DFT results

| Formula | Space group | Functional | ρ [g/cm3] | Average nearest-neighbour interatomic distance [Å] | Lattice parameter a [Å] | Lattice parameter c [Å] | avg. NN distance at the Ru site (4 neighbors) [Å] | measured |
|---|---|---|---|---|---|---|---|---|
| NpRu2Si2 | I4/mmm | DFT (PBEsol) | 10.22 | 2.521 | 4.108 | 9.536 | 2.364 | a = 4.136, c = 9.545 Å (diffraction) |